r2SCAN+rVV10 gives Nb3Te2 (I4/mmm, No. 139) (remark: without LO-TO splitting) a highest Γ-point phonon frequency of 269 cm⁻¹.
r2SCAN+rVV10 gives AsSe (P-3m1) (remark: has imaginary modes; without LO-TO splitting) a highest Γ-point phonon frequency of 284 cm⁻¹. In the lab, AsSe (P21/c) shows a highest zone-centre phonon of 253 cm⁻¹ (far-infrared spectrum).
r2SCAN+rVV10 predicts that cubic barium dichloride (Fm-3m, No. 225) (remark: without LO-TO splitting) has a highest Γ-point phonon frequency of 170 cm⁻¹.
r2SCAN predicts that Sc5NCl8 (C2/m, No. 12) (remark: has imaginary modes; without LO-TO splitting) has a highest Γ-point phonon frequency of 511 cm⁻¹.
r2SCAN gives RbLiF2 (C2/c) (remark: without LO-TO splitting) a highest Γ-point phonon frequency of 621 cm⁻¹.
r2SCAN predicts that tin hypothiodiphosphate (Sn2P2S6) (P21/c, No. 14) (remark: without LO-TO splitting) has a highest Γ-point phonon frequency of 583 cm⁻¹.
r2SCAN predicts that TiTa3N4 (Pm-3m) (remark: has imaginary modes; without LO-TO splitting) has a highest Γ-point phonon frequency of 494 cm⁻¹.
r2SCAN+U predicts that CrV3O9 (C2/c) (remark: without LO-TO splitting) has a highest Γ-point phonon frequency of 1018 cm⁻¹.
r2SCAN gives CsZn2HP2O8 (Cmce, No. 64) (remark: has imaginary modes; without LO-TO splitting) a highest Γ-point phonon frequency of 1481 cm⁻¹.
r2SCAN+U predicts that LaVF5 (C2/c, No. 15) (remark: without LO-TO splitting) has a highest Γ-point phonon frequency of 511 cm⁻¹.
r2SCAN gives Ba4ZnTiTa2O12 (I41/amd, No. 141) (remark: has imaginary modes; without LO-TO splitting) a highest Γ-point phonon frequency of 805 cm⁻¹.
r2SCAN predicts that Ca4BiPO (I4mm) (remark: without LO-TO splitting) has a highest Γ-point phonon frequency of 378 cm⁻¹.
r2SCAN predicts that CuGeF5 (Immm, No. 71) (remark: has imaginary modes; without LO-TO splitting) has a highest Γ-point phonon frequency of 630 cm⁻¹.
r2SCAN predicts that Zr5Sn4 (P63/mcm) (remark: without LO-TO splitting) has a highest Γ-point phonon frequency of 253 cm⁻¹.
r2SCAN+rVV10 predicts that Nb2NiSe2S4 (C2/m) (remark: without LO-TO splitting) has a highest Γ-point phonon frequency of 393 cm⁻¹.
r2SCAN+rVV10 gives Y2InCl7 (Pnma) (remark: has imaginary modes; without LO-TO splitting) a highest Γ-point phonon frequency of 301 cm⁻¹.